When AgMo (P4/mmm, no. 123) (+1.2% isotropic strain within the (001) plane) is calculated with r²SCAN+rVV10, the calculated band gap is 0.00 eV. We ran PBE+D3(BJ) on WVN2Se2 (P4/mmm, no. 123) and found that its magnetic moment is 0.18 μB/atom. When Ag6GdGe4 (Amm2, no. 38) is calculated with PBE+U, the lattice constant a is 4.238 Å, the lattice constant b is 7.648 Å and the lattice constant c is 13.27 Å. As measured, SiO2 (P42/mnm) has a highest zone-centre phonon of 966.2 cm⁻¹ (Raman). When stishovite (silicon dioxide) (P4_2/mnm, no. 136) is calculated with DFT (LDA) (remark: without LO-TO splitting), the highest zone-center phonon is 944 cm-1. When Ga4AlAs5 (I-4m2) is calculated with GFN1-xTB (tight binding), the volume is 23.5 Å³/atom. Measurements on Cu2O (Pn-3m) find a shear modulus of 10.3 GPa (Cu2O type, 293 K, Hill average from single-crystal elastic constants, ultrasonic pulse), a Young's modulus of 30.1 GPa, a C11 of 121 GPa, a C12 of 108.6 GPa (cuprite, 293 K), a C44 of 12.1 GPa (pulse-echo) and a Poisson's ratio of 0.455 (Cu2O type, Hill average from single-crystal elastic constants, ultrasonic pulse). When cuprite (dicopper oxide) is calculated with MACE-MPA-0 (machine-learned potential), the shear modulus (Hill average) is 8.60 GPa, the Young's modulus (Hill average) is 25.18 GPa, the elastic constant C11 is 130.9 GPa, the elastic constant C12 is 107.3 GPa, the elastic constant C44 is 6.95 GPa and the Poisson's ratio (Hill average) is 0.464. When ordered Ba0.5Sr0.5F2 (P4/nmm, no. 129) is calculated with PBE0, the calculated band gap is 9.55 eV. We ran DFT (LDA) on B2 AlIr (Pm-3m) (on the lattice of AlCu) (remark: doubtful) and found that its density of states within about 0.2 eV of the Fermi level is 0.217 states/eV per atom. When SnTiPb2O6 (I4mm, no. 107) is calculated with PBE0, the calculated band gap is 4.01 eV. We ran SCAN on TiMo3Se8 (Pmm2, no. 25) (remark: doubtful: it includes the strain energy of another functional's geometry) and found that its formation energy is -0.74 eV/atom. We ran DFT-PBE on Na2O (Pn-3m) (remark: doubtful) and found that its lowest optical phonon at the zone centre (negative if imaginary) is 34.03 cm⁻¹. We ran PET-OMat-S+D3(BJ) (machine-learned potential) on ordered W0.5Mo0.5SSe (P3m1, no. 156) (ε_biax = +1% in the (0001) plane, all other strains zero) and found that its energy relative to the unstrained cell is 2.864 meV/atom and its mean in-plane stress, positive in tension is 2.425 GPa.